AM05 run on monoclinic VNbO4 (C2/c), Pb on the vanadium site (Pb_V), 1 out of 4 finished: calculated maximum gap around the Fermi energy = 1.187 eV, calculated energy separation between the highest filled and lowest empty states = 0.000 eV
SOGGA run on (10-11)-oriented hexagonal LiCo6Ge6 surface (P6/mmm), 11.2 Å thick film finished: vacuum work function = 4.86 eV
HSE run on L12 VCo3, Au on the Co site (Au_Co), 1 out of 24 finished: substitutional energy = 0.93 eV
GGA-PBEsol run on orthorhombic B2NP (Pmn21) finished: lowest zone-center optical phonon frequency (negative if imaginary) = 205.6 cm⁻¹
r²SCAN+SOC run on orthorhombic In5Bi2Te (Fmm2), neutral vacancy on the Bi sublattice (V_Bi), 32-atom supercell finished: DOS within ~0.4 eV of EF = 0.418 states/eV per atom
PET-OMAD-S (machine-learned potential) run on triclinic Cu8Te3SeS4 (P1) finished: heat of formation = -0.05 eV atom⁻¹
MS1 run on Zr3Pd5 (P4/mmm), neutral Pd vacancy (site 1 of 3), 32-atom cell finished: DOS within ~0.4 eV of EF = 0.561 states/eV per atom
GGA-PBEsol run on tetragonal Nb2MoNi (P4/mmm), Ta on the Nb site (Ta_Nb), 1 out of 16 (remark: doubtful: the result may have an error that comes from the set-up or the analysis) finished: substitutional energy = -0.21 eV
r²SCAN run on Hf10Ge7 (P-31m), neutral Hf vacancy (site 2 of 3), 34-atom cell finished: average displacement of first-nearest-neighbor atoms away from the defect site = -0.047 angstrom, maximum host-atom displacement = 0.180 angstrom
PET-MAD-S 1.6 (machine-learned potential) run on (100)-oriented tetragonal HfIr2In surface (I4/mmm), 4.3 Å thick film finished: γ_surf = 1.97 J m-2
LDA run on Cr2As (P4/nmm) (remark: doubtful) finished: DOS within ~0.2 eV of EF = 0.821 states/eV per atom, DOS spin polarization near EF = -35.29 %, max. atomic spin moment ms = 1.157 μB; vs lab value: ordered moment 0.4 μB (for Cr, neutron diffraction)
HISS run on La4YSn3 (I4/mcm), (101) surface, 8.3 Å film (remark: doubtful: it includes the strain energy of another functional's geometry) finished: γ_surf = 0.92 J m-2
GGA-PBEsol run on trigonal RuCoAg2 (P-3m1), Mg on the Ag site (Mg_Ag) (next to 9 Ag and 3 Ru), Mg doping level: 6.25% finished: DOS within ~0.4 eV of EF = 0.958 states/eV per atom, DOS spin polarization near EF = -21.47 %, net spin magnetic moment per cell = 16.76 μB, max. atomic spin moment ms = 1.722 μB
r²SCAN run on Y2Ge3N4O3, (100) film, about 8 Å thick (on the ordered crystal's own axes), with P for the outermost N finished: electron affinity (EA) = 5.24 eV
TM run on rock-salt TaC (Fm-3m), Bi substituting for Ta, 1 in 27 finished: substitutional energy = 7.06 eV
GGA-PBEsol run on La3Au3AsP2H3 (R3) finished: calculated bandgap energy = 0.23 eV